Simulation summary

1. trigonal ordered CdSe₀.₅Te₀.₅ (P3m1, trigonal): PET-OMat-S (machine-learned potential) (remark: without LO-TO splitting) highest zone-center phonon frequency 162 cm⁻¹
2. monoclinic HfZr₂N₃ (P2/m, monoclinic), +1.5% biaxial strain in the (001) plane, other dimensions held: SevenNet-0 (machine-learned potential) energy relative to the unstrained cell 9.583 meV/atom, mean in-plane stress, positive in tension 8.205 GPa
3. rhombohedral ScBi₂SbSe₆ (R3m, rhombohedral): PBE+D3(BJ) density 6.616 g/cm³, mean distance to the nearest neighbour 2.808 Å, lattice constant a 4.026 Å, lattice constant c 56.78 Å, mean distance from the Se site to its first shell of neighbours 2.887 Å
4. HfTi2VO8 (Pmmm), +2% uniaxial strain along [001], other dimensions held: PBEsol spin polarisation near the Fermi level 93.76 %, largest spin moment on one atom 1.145 μB
5. trigonal WTaSTe₃ (P3m1, trigonal): rev-vdW-DF2 density of states within about 0.2 eV of the Fermi level 0.742 states/eV per atom
6. orthorhombic PbZrO₃ (Pnma, orthorhombic): SevenNet-0 (machine-learned potential) energy relative to the Pm-3m structure -50.42 meV/atom
7. CrFeB8 (P2/m), -3% uniaxial strain along [100]: PBEsol volume 7 Å³ per atom
8. AlGa2P2As (I-4m2): PBE formation energy -0.5 eV per atom
9. orthorhombic W₂Ti₂Si₃Ge (Pmm2, orthorhombic): PET-OMat-S (machine-learned potential) (remark: without LO-TO splitting) highest zone-center phonon frequency 410 cm⁻¹
10. rhombohedral GaB₆P₇ (R3m, rhombohedral): PBEsol density 3.328 g/cm³, mean distance to the nearest neighbour 1.980 Å, lattice constant a 3.256 Å, lattice constant c 57.27 Å, mean distance from the B site to its 4 nearest neighbours 1.979 Å
11. hexagonal BeSe (P6₃/mmc, hexagonal): PET-OMat-S (machine-learned potential) energy relative to the zinc blende structure 515.6 meV/atom
12. monoclinic TaNb₂P₃ (Cm, monoclinic): PBE (remark: doubtful: it includes the strain energy of another functional's geometry) formation energy -1.0 eV per atom
13. Ti3WAl8 (Amm2): SCAN density of states within about 0.4 eV of the Fermi level 0.484 states/eV per atom
14. orthorhombic AuAlBr₄ (Cmmm, orthorhombic): PBE+D3(BJ) formation energy -0.8 eV per atom
15. rock salt HfN (Fm3̄m, cubic): PET-OMAD-S (machine-learned potential) bulk modulus 264 GPa [experiment: bulk modulus 306 GPa (rock salt, from single-crystal elastic constants)]
16. tetragonal Rb₂Mg₂SbBi (P4mm, tetragonal), +2% uniaxial strain along [001], other dimensions held: PET-MAD-S 1.6 (machine-learned potential) (remark: without LO-TO splitting) highest zone-center phonon frequency 249 cm⁻¹
17. orthorhombic TaWMo₂Se₈ (Pmm2, orthorhombic), +2.4% biaxial strain in the (010) plane, other dimensions held: PBE+D3(BJ) mean distance to the nearest neighbour 2.558 Å, shortest distance from W to its first shell of neighbours 2.552 Å, longest distance from W to its first shell of neighbours 2.558 Å
18. orthorhombic CaCuOS (Pmmm, orthorhombic): PBE+D3(BJ) (remark: doubtful) density of states within about 0.2 eV of the Fermi level 0.249 states/eV per atom
19. trigonal LaYO₃ (P3m1, trigonal): HSE06 calculated band gap 5.5 eV
20. FeS (P4/nmm): PBEsol (remark: not the ground state; doubtful: it relaxed to a cell whose proportions differ from the given one's by over 8%) volume 13 Å³ per atom [experiment: volume 16.98 Å³/atom (diffraction)]
21. monoclinic HfZrTi₂O₈ (C2/m, monoclinic), -0.5% biaxial strain in the (100) plane: PBEsol calculated band gap 2.1 eV
22. 1T-PtSe2 (P-3m1): rev-vdW-DF2 volume 21 Å³ per atom [experiment: volume 20.18 Å³/atom (diffraction)]
23. TiRuIrAl (P4mm), +2% uniaxial strain along [110], other dimensions held: r2SCAN lowest optical phonon at the zone centre (negative if imaginary) 134.2 cm⁻¹
24. low kalsilite (KAlSiO₄), -1% biaxial strain in the (0001) plane: PBE energy relative to the unstrained cell 0.988 meV/atom, mean in-plane stress, positive in tension -1.117 GPa
25. Pb2NbZrO6 (Fm-3m), +1% uniaxial strain along [110]: PBE calculated band gap 0.0 eV
26. trigonal Ga₃N₂P (P3m1, trigonal): PBEsol formation energy -0.3 eV per atom
27. B2 CsCl: HSE06 calculated smallest direct gap 6.697 eV [experiment: band gap 8.1 eV]
28. rhombohedral Cr₃Mn₅O₁₂ (R3̄, rhombohedral): PBE+U lattice constant a 10.51 Å, lattice constant c 6.449 Å
29. monoclinic In₅GaP₆ (Pm, monoclinic): PET-OMat-S (machine-learned potential) bulk modulus 61 GPa
30. Mn2O3 (Cmcm): PBEsol density 4.924 g/cm³, mean distance to the nearest neighbour 1.897 Å, lattice constant a 2.943 Å, lattice constant b 9.893 Å, lattice constant c 14.63 Å, shortest distance from Mn to another atom 1.779 Å [experiment: Mn2O3 (phase not stated): density 4.9 g/cm³]
31. rhombohedral CuAlNI (R3m, rhombohedral): PBEsol formation energy 0.2 eV per atom
32. tetragonal FePd₃Co₃Al (P4̄m2, tetragonal): optB86b-vdW (remark: doubtful: it includes the strain energy of another functional's geometry) formation energy -0.1 eV per atom